Simulation summary

As measured, Mn (bcc) has a density of 7.47 g/cm³. At the PBEsol level, hcp Mn shows a volumetric mass density of 8.843 g/cm^3, a nearest-neighbor distance averaged over all atoms of 2.435 Å, a lattice constant a of 2.452 Å, a cell length c of 3.963 Å and a closest interatomic contact involving manganese of 2.435 Å.

In experiments on MnPt3 (Pm-3m), a = 3.897 Å (diffraction). According to PBEsol, L12 MnPt3 (Pm-3m) has a volumetric mass density of 18.32 g/cm^3, a nearest-neighbor distance averaged over all atoms of 2.738 Å, a lattice constant a of 3.872 Å and an average distance from the Mn site to its 12 nearest neighbors of 2.738 Å.

At the PBEsol level, In₂BN₂As (Imm2, No. 44) shows a volumetric mass density of 6.468 g/cm^3, a nearest-neighbor distance averaged over all atoms of 1.859 Å, a lattice constant a of 3.480 Å, a lattice parameter b of 9.693 Å, a cell length c of 5.227 Å and an average distance from the B site to its 2 nearest neighbors of 1.532 Å.

At the PBE level, BaCdSn2O6 (R3) shows a volumetric mass density of 6.428 g/cm^3, a nearest-neighbor distance averaged over all atoms of 2.169 Å, a lattice constant a of 5.683 Å, a cell length c of 16.16 Å and an average distance from the Ba site to its 6 nearest neighbors of 2.721 Å.

According to PBE, the magnesium chromium oxide MgCr₄O₈ (F4̄3m, No. 216) has a volumetric mass density of 4.129 g/cm^3, a nearest-neighbor distance averaged over all atoms of 1.949 Å, a lattice constant a of 8.338 Å and an average distance from the Cr site to its 6 nearest neighbors of 1.968 Å.

In experiments on ZrCl4 (P2/c), the density is 2.8 g/cm³ (298 K) and a = 6.361, b = 7.407, c = 6.256 Å (X-ray diffraction, on the paper's own axes). At the PBE+D3(BJ) level, the zirconium chloride ZrCl₄ (P2/c, No. 13) shows a volumetric mass density of 2.809 g/cm^3, a nearest-neighbor distance averaged over all atoms of 2.395 Å, a lattice constant a of 6.322 Å, a lattice parameter b of 7.408 Å, a cell length c of 6.208 Å and a β (conventional cell) of 108.6 deg.

At the r2SCAN level, the lead hafnium oxide PbHfO₃ (I4/m, No. 87) shows a volumetric mass density of 8.549 g/cm^3, a nearest-neighbor distance averaged over all atoms of 2.012 Å, a lattice constant a of 13.07 Å, a cell length c of 3.943 Å and an average distance from the Hf site to its 4 nearest neighbors of 1.995 Å.

At the PBE level, In₄Al₄N₅P₃ (Pm, No. 6) shows a volumetric mass density of 4.551 g/cm^3, a nearest-neighbor distance averaged over all atoms of 2.074 Å, a lattice constant a of 5.121 Å, a lattice parameter b of 3.627 Å, a cell length c of 14.35 Å and a β (conventional cell) of 90.64 deg.

At the r2SCAN level, Cs2TiBrI5 (I4mm) shows a volumetric mass density of 4.444 g/cm^3, a nearest-neighbor distance averaged over all atoms of 3.000 Å, a lattice constant a of 8.196 Å, a cell length c of 11.44 Å and an average distance from the Ti site to its 6 nearest neighbors of 2.729 Å.

At the PBEsol level, GeTiO₄ (Cmmm, No. 65) shows a volumetric mass density of 5.143 g/cm^3, a nearest-neighbor distance averaged over all atoms of 1.912 Å, a lattice constant a of 6.403 Å, a lattice parameter b of 6.429 Å, a cell length c of 2.894 Å and an average distance from the Ti site to its 6 nearest neighbors of 1.948 Å.

At the PBEsol level, the Al-W compound AlW₃ (Fm3̄m, No. 225) shows a volumetric mass density of 15.67 g/cm^3, a nearest-neighbor distance averaged over all atoms of 2.710 Å, a lattice constant a of 6.260 Å and an average distance from the Al site to its 8 nearest neighbors of 2.710 Å.

At the PBE level, ordered Ge₀.₇₅Sn₀.₂₅ (Cm, No. 8) shows a volumetric mass density of 5.194 g/cm^3, a nearest-neighbor distance averaged over all atoms of 2.540 Å, a lattice constant a of 14.02 Å, a lattice parameter b of 4.242 Å, a cell length c of 12.00 Å and a β (conventional cell) of 115.2 deg.

As measured, unstrained CdGa2S4 (defect chalcopyrite, I-4) has a density of 4.03 g/cm³. According to r2SCAN, CdGa2S4 (Fd-3m) (+1.2% uniaxial strain along [001]) has a volumetric mass density of 4.455 g/cm^3, a nearest-neighbor distance averaged over all atoms of 2.471 Å, a shortest S–neighbor distance in the first coordination shell of 2.465 Å, a maximum first-shell S–neighbour separation r_max of 2.501 Å and a mean transverse strain ε_trans of -0.518 %.

According to PBE, AgGaSeTe (P4/mmm, No. 123) has a volumetric mass density of 6.880 g/cm^3, a nearest-neighbor distance averaged over all atoms of 2.850 Å, a lattice constant a of 4.030 Å, a cell length c of 5.708 Å and an average distance from the Ag site to its 6 nearest neighbors of 2.851 Å.

In the lab, MgF2 (sellaite, P42/mnm) shows a density of 3.148 g/cm³. At the PBEsol level, alpha-PbO2-type MgF₂ shows a volumetric mass density of 3.183 g/cm^3, a nearest-neighbor distance averaged over all atoms of 1.973 Å, a lattice constant a of 4.608 Å, a lattice parameter b of 5.570 Å, a cell length c of 5.065 Å and an average distance from the Mg site to its 6 nearest neighbors of 2.002 Å.

According to r2SCAN, Ti₅SiN₈ (F4̄3m, No. 216) (+1% biaxial strain in the (001) plane) has a volumetric mass density of 4.278 g/cm^3, a nearest-neighbor distance averaged over all atoms of 1.912 Å, a shortest Ti–neighbor distance in the first coordination shell of 1.931 Å, a maximum first-shell Ti–neighbour separation r_max of 2.113 Å and an out-of-plane strain normal to (001) of -0.913 %.

According to PBE+D3(BJ), Nb4SeTe7 (Pm) has a volumetric mass density of 7.483 g/cm^3, a nearest-neighbor distance averaged over all atoms of 2.757 Å, a lattice constant a of 6.597 Å, a lattice parameter b of 3.451 Å, a cell length c of 13.10 Å and a β (conventional cell) of 90.88 deg.

According to PBE, BaCaSn2O6 (P4/mmm) has a volumetric mass density of 6.036 g/cm^3, a nearest-neighbor distance averaged over all atoms of 2.229 Å, a lattice constant a of 5.842 Å, a cell length c of 4.117 Å and an average distance from the Sn site to its 6 nearest neighbors of 2.064 Å.

Measurements on ScPt (Pm-3m) find a = 3.27 Å (CsCl type). According to PBE, B2 ScPt (Pm-3m) has a volumetric mass density of 11.08 g/cm^3, a nearest-neighbor distance averaged over all atoms of 2.859 Å, a lattice constant a of 3.301 Å and an average distance from the Sc site to its 8 nearest neighbors of 2.859 Å.

At the r2SCAN level, BaSn₂PAs (P4mm, No. 99) shows a volumetric mass density of 4.649 g/cm^3, a nearest-neighbor distance averaged over all atoms of 2.799 Å, a lattice constant a of 5.192 Å, a cell length c of 6.369 Å and an average distance from the Sn site to its 8 nearest neighbors of 3.230 Å.

According to PBEsol, Sc4Ga3AlN8 (P3m1) has a volumetric mass density of 4.333 g/cm^3, a nearest-neighbor distance averaged over all atoms of 1.989 Å, a lattice constant a of 3.317 Å, a cell length c of 21.23 Å and an average distance from the Sc site to its 4 nearest neighbors of 2.056 Å.

At the r2SCAN level, WSiC₂ (P3m1, No. 156) (P3m1 order with 25% unlike pairs) shows a volumetric mass density of 8.467 g/cm^3, a nearest-neighbor distance averaged over all atoms of 1.934 Å, a lattice constant a of 3.106 Å and a cell length c of 22.15 Å.

At the PBEsol level, the barium hafnium tin oxide Ba₃Hf₂SnO₉ (P3̄m1, No. 164) shows a volumetric mass density of 7.980 g/cm^3, a nearest-neighbor distance averaged over all atoms of 2.245 Å, a lattice constant a of 5.871 Å, a cell length c of 7.191 Å and an average distance from the Sn site to its 6 nearest neighbors of 2.068 Å.

At the PBEsol level, the barium iron hafnium oxide BaFe₂HfO₆ (P4/mmm, No. 123) shows a volumetric mass density of 8.280 g/cm^3, a nearest-neighbor distance averaged over all atoms of 2.011 Å, a lattice constant a of 3.743 Å and a cell length c of 7.493 Å.